DFT results

[r2SCAN meta-GGA] SnGe2Si4 (P1): average DOS within approximately ±0.4 eV of the Fermi level = 0.083 states/eV per atom
[HSE12s] LaCu2GaGe (I4mm), neutral Ga-on-La antisite, 25-atom cell: average DOS within approximately ±0.4 eV of the Fermi level = 0.302 states/eV per atom
[vdW-DF2] ScCo4Au (F-43m): average DOS within approximately ±0.4 eV of the Fermi level = 1.328 states/eV per atom, electron spin polarization in an energy window around E_F = -74.37 %, largest single-site spin moment (m_max) = 1.518 Bohr magnetons
[DFT-LDA] PdAu4Ag4 (I4/mmm), platinum-for-silver substitution, 1 in 12: average DOS within approximately ±0.4 eV of the Fermi level = 0.314 states/eV per atom
[HSE12s] Hf2ZrN (Pnna): average DOS within approximately ±0.4 eV of the Fermi level = 0.435 states/eV per atom
[vdW-DF2] Sc10Ge3As3 (P-62m), neutral missing scandium atom (next to 3 As, 2 Ge and 10 Sc), 32-atom cell: average DOS within approximately ±0.4 eV of the Fermi level = 0.787 states/eV per atom
[DFT (PBEsol)] TaNb3Ni12 (Immm): average DOS within approximately ±0.4 eV of the Fermi level = 0.496 states/eV per atom, ΔH_mix relative to TaNi3 (I4/mmm) and NbNi3 (I4/mmm) = 0.060 meV/atom
[r2SCAN meta-GGA] Sc5RhAu4 (P4/mmm), neutral scandium-on-gold antisite (8-fold site), 40-atom cell: average DOS within approximately ±0.4 eV of the Fermi level = 0.720 states/eV per atom
[DFT-LDA] MgCdSSe (P4/mmm): average DOS within approximately ±0.4 eV of the Fermi level = 0.150 states/eV per atom
[r2SCAN meta-GGA] SrCa2Pd2 (P4/mbm): average DOS within approximately ±0.4 eV of the Fermi level = 0.409 states/eV per atom
[r2SCAN meta-GGA] HfPdCu (P4/mmm): average DOS within approximately ±0.4 eV of the Fermi level = 0.419 states/eV per atom, shear modulus (VRH average) = 61.04 GPa, Young's modulus (Voigt–Reuss–Hill average) = 162.9 GPa, C11 = 200.7 GPa, C12 = 155.3 GPa, C13 = 118.9 GPa
[rev-vdW-DF2] Pd2Au3In3 (P31m), cadmium-for-gold substitution, 1 in 9 (remark: doubtful): average DOS within approximately ±0.4 eV of the Fermi level = 0.265 states/eV per atom
[HSE06 hybrid DFT] MoRu5 (P-6m2), nickel-for-ruthenium substitution (site 4 of 6), 10% Ni: average DOS within approximately ±0.4 eV of the Fermi level = 0.738 states/eV per atom
[r2SCAN meta-GGA] ZrTi4NbN6 (P3m1), neutral zirconium-on-titanium antisite (site 1 of 4), 48-atom cell (remark: doubtful: the cells may differ in a second way, such as a distortion that only some of them made, so their differences needn't come from the stated change): average DOS within approximately ±0.4 eV of the Fermi level = 0.389 states/eV per atom
[AM05] C38-type MnAlGe: average DOS within approximately ±0.4 eV of the Fermi level = 0.615 states/eV per atom, electron spin polarization in an energy window around E_F = -39.03 %, largest single-site spin moment (m_max) = 1.792 Bohr magnetons [experiment: ordered moment = 1.4 μB (powder, for Mn, neutron diffraction)]
[r2SCAN meta-GGA] Mn2Fe2PtNi11 (P2/m): average DOS within approximately ±0.4 eV of the Fermi level = 0.505 states/eV per atom, electron spin polarization in an energy window around E_F = -40.95 %, largest single-site spin moment (m_max) = 3.667 Bohr magnetons